First-principles data

PBEsol run on NaCl-type strontium selenide, +2% biaxial strain parallel to (001) finished: cell volume per atom = 30.8 Å^3/atom; vs expt.: unstrained SrSe (Fm-3m): volume 30.23 Å³/atom (diffraction)
PBEsol run on HfO8TiV2 (Cmm2), -2% biaxial strain parallel to (010) finished: magnetic moment per atom = 0.17 Bohr magnetons per atom
HSE06@PBE run on zinc sulfate (ZnSO4) (F-43m), at p = 4.5 GPa finished: computed smallest valence-to-conduction band gap at the same k-point = 6.702 eV
PET-OMat-S (machine-learned potential) run on InSn5 (F222) finished: bulk modulus K = 44 GPa
PBE+U run on Y3Mn2Sb3O14 (R-3m) finished: cell volume per atom = 12.8 Å^3/atom
rSCAN run on CoCuSi2 (Pmc2_1) finished: DOS within ~0.2 eV of E_F = 0.281 states/eV per atom
PET-MAD-S 1.6 (machine-learned potential) run on ZrO2 (P42/nmc) finished: cell volume per atom = 11.3 Å^3/atom; vs expt.: volume 11.13 Å³/atom (diffraction)
SevenNet-0 (machine-learned potential) run on IrNi3Si4 (Pm) (remark: without LO-TO splitting) finished: top zone-centre optical mode = 396 cm⁻¹
revPBE run on Ba2PTaO6 (P4/mmm) (remark: doubtful: it includes the strain energy of another functional's geometry) finished: E_form = -2.20 eV/atom
AM05 run on titanium aluminide (TiAl) (P-6m2) (remark: without LO-TO splitting) finished: top zone-centre optical mode = 351 cm⁻¹
r2SCAN+D3(BJ) run on Na4BrCl3 (Pm-3m), +1.5% biaxial strain in the (001) plane finished: strain energy E_s = 5.111 meV per atom, mean biaxial stress (tension positive) = 1.242 GPa
LDA run on GaO3Sc (Cm) finished: cell volume per atom = 10.9 Å^3/atom
optB88-vdW run on As2Ga3P (P3m1), uniaxial [1-100] strain of -2% finished: computed bandgap energy = 0.75 eV
PBEsol run on PbSn (F222) finished: unit-cell parameter a = 3.205 Å, unit-cell edge length b = 8.451 Å, c-axis length = 42.99 Å, density ρ = 9.296 g cm⁻³, average nearest-neighbor distance ⟨d_NN⟩ = 3.093 Å, d_min(Pb–first shell) = 3.100 Å
PBE run on MnS (R-3m) finished: cell volume per atom = 16.9 Å^3/atom; vs expt.: MnS (F-43m): volume 21.95 Å³/atom (diffraction)
PBE run on Au2Bi4LaY (P4mm) finished: DOS within ~0.2 eV of E_F = 0.437 states/eV per atom
r²SCAN run on O6Pb2SnTi (P4/mmm) finished: cell volume per atom = 12.9 Å^3/atom
r2SCAN+D3(BJ) run on SbScSeTe2 (P2_1/m) finished: harmonic mean of the directional hole effective masses = 0.489 m₀
PET-OMat-S (machine-learned potential) run on ThZn2 (P6/mmm) finished: c44 = 37.79 GPa, Hill-averaged Poisson ratio = 0.287, longitudinal sound velocity v_l (polycrystalline) = 3.603 km s⁻¹, transverse acoustic velocity v_T in polycrystalline form = 1.969 km s⁻¹, Debye characteristic temperature from elastic data = 234.5 K
optB86b-vdW run on O5SbTa (Cmmm), at p = 20 GPa finished: computed bandgap energy = 0.97 eV
PBE run on wurtzite copper(I) chloride (P6_3mc), uniaxial [1-100] strain of -0.8% finished: harmonic mean of the directional hole effective masses = 0.917 m₀, strain energy E_s = 0.123 meV per atom, uniaxial stress (tension positive) = -0.245 GPa; vs expt.: unstrained CuCl (F-43m): hole mass 1.8 m_e (from exciton reduced and total masses, exciton spectroscopy)
PBEsol run on Al2CaO6Zr (P4/mmm), at the lattice parameters of PbAl2ZrO6 finished: average nearest-neighbor distance ⟨d_NN⟩ = 1.993 Å, average nearest-neighbor distance at the 12-coordinate Ca site = 2.729 Å
SevenNet-l3i5 (machine-learned potential) run on O6ScSr2Ta (Pmm2) finished: lowest optical phonon frequency at Γ (imaginary shown as negative) = -59.82 cm⁻¹
PBE+D3(BJ) run on SrCu2Ga (R-3m) finished: cell volume per atom = 20.3 Å^3/atom; vs expt.: volume 20.96 Å³/atom (diffraction)
r²SCAN run on hexagonal InGaO3 (P63/mmc), at 3 GPa finished: electron effective mass m* = 0.23 m₀
LDA run on Pb4Sn3Te7 (C2/m) (remark: doubtful: it includes the strain energy of another functional's geometry) finished: E_form = -0.28 eV/atom
CHGNet 0.3.0 (machine-learned potential) run on AlGaN2 (Cm), -3.6% biaxial strain parallel to (100) finished: strain energy E_s = 32.16 meV per atom, mean biaxial stress (tension positive) = -13.06 GPa
PBEsol run on Ge2Ru (Cmce), (001) biaxial strain, ε_∥ = +2%, ε_⊥ = 0 finished: DOS within ~0.4 eV of E_F = 0.622 states/eV per atom, strain energy E_s = 12.56 meV per atom, mean biaxial stress (tension positive) = 6.129 GPa
EAM (force field) run on NiCu7 (C2/m) finished: cell volume per atom = 11.8 Å^3/atom
MACE-MPA-0 (machine-learned potential) run on CuGaLa2Ni8 (P-6m2) finished: lowest optical phonon frequency at Γ (imaginary shown as negative) = 60.42 cm⁻¹
PBEsol run on Ce2O3Y (P-3m1) finished: density ρ = 8.024 g cm⁻³, average nearest-neighbor distance ⟨d_NN⟩ = 2.391 Å, unit-cell parameter a = 3.419 Å, c-axis length = 8.529 Å, average nearest-neighbor distance at the 6-coordinate Y site = 2.344 Å
PBEsol run on Mo3W (Cmmm), uniaxially strained by -4.5% along [010], zero transverse strain (remark: without LO-TO splitting) finished: top zone-centre optical mode = 287 cm⁻¹